We ran r²SCAN on Cs (Im-3m, No. 229) and found that its electronic density of states near the Fermi level (within about 0.2 eV) is 1.181 states/eV per atom and its avg. Fermi velocity v$_{F}$ is 6.133 10⁵ m/s.
We ran r²SCAN on Fe3Co2Pt (P4/mmm) and found that its electronic density of states near the Fermi level (within about 0.2 eV) is 0.504 states/eV per atom, its spin polarization ratio near the Fermi energy is -48.09 % and its maximum local spin moment is 3.120 μ_B.
When Mo$_{3}$Hf$_{2}$N$_{5}$ (I4/mmm, No. 139) is calculated with GGA-PBE (remark: doubtful), the electronic density of states near the Fermi level (within about 0.2 eV) is 0.508 states/eV per atom.
When W2TiGeSi5 (I4mm) (+2% biaxial strain in the (001) plane) is calculated with r²SCAN+rVV10, the electronic density of states near the Fermi level (within about 0.2 eV) is 0.234 states/eV per atom.
When Pb$_{3}$Si$_{2}$C$_{3}$ (P3m1, No. 156) is calculated with GGA-PBE, the electronic density of states near the Fermi level (within about 0.2 eV) is 0.196 states/eV per atom.
When PtVTe$_{4}$ (P2/m, No. 10) (under 8 GPa) is calculated with GGA-PBE, the electronic density of states near the Fermi level (within about 0.2 eV) is 0.524 states/eV per atom, the spin polarization ratio near the Fermi energy is 42.72 % and the maximum local spin moment is 1.779 μ_B.
We ran PW91 on omega-phase Zr and found that its electronic density of states near the Fermi level (within about 0.2 eV) is 0.978 states/eV per atom, its avg. Fermi velocity v$_{F}$ is 3.177 10⁵ m/s, its G$_{H}$ is 45.12 GPa, its polycrystalline Young's modulus (Hill) is 117.5 GPa, its single-crystal elastic constant C11 is 168.3 GPa and its single-crystal elastic constant C12 is 76.32 GPa. In experiments on it, the shear modulus is 45.1 GPa (ultrasonic interferometry at 6.9-10.9 GPa) and the Young's modulus is 118.3 GPa (ultrasonic velocities).
We ran SCAN on SnMoS$_{4}$ (C2/m, No. 12) and found that its electronic density of states near the Fermi level (within about 0.2 eV) is 0.378 states/eV per atom.
When CoB (Pnma, No. 62) ((001) biaxial strain, ε$_{∥}$ = -2.25%, ε$_{⊥}$ = 0) is calculated with rev-vdW-DF2 (remark: doubtful), the electronic density of states near the Fermi level (within about 0.2 eV) is 0.138 states/eV per atom.
We ran GGA-PBEsol on L11 PtCu (R-3m, No. 166) (remark: doubtful) and found that its electronic density of states near the Fermi level (within about 0.2 eV) is 0.425 states/eV per atom.
When Al4N3Sb (P3m1) (at 2 GPa) is calculated with GGA-PBEsol, the electronic density of states near the Fermi level (within about 0.2 eV) is 0.176 states/eV per atom.
When rock-salt TaC is calculated with GGA-PBE, the electronic density of states near the Fermi level (within about 0.2 eV) is 0.316 states/eV per atom and the avg. Fermi velocity v$_{F}$ is 9.647 10⁵ m/s.
We ran LAK on Ga$_{3}$Y (Pm-3m, No. 221) (lattice fixed to that of ScGa$_{3}$) and found that its electronic density of states near the Fermi level (within about 0.2 eV) is 0.386 states/eV per atom.
We ran rev-vdW-DF2 on SnGe (R-3m, No. 166) and found that its electronic density of states near the Fermi level (within about 0.2 eV) is 0.198 states/eV per atom and its avg. Fermi velocity v$_{F}$ is 5.192 10⁵ m/s.
We ran WC on AgW$_{3}$ (P2/m, No. 10) and found that its electronic density of states near the Fermi level (within about 0.2 eV) is 0.663 states/eV per atom and its avg. Fermi velocity v$_{F}$ is 3.730 10⁵ m/s.
When ZnSnS$_{2}$ (P4/mmm, No. 123) is calculated with LDA, the electronic density of states near the Fermi level (within about 0.2 eV) is 0.226 states/eV per atom.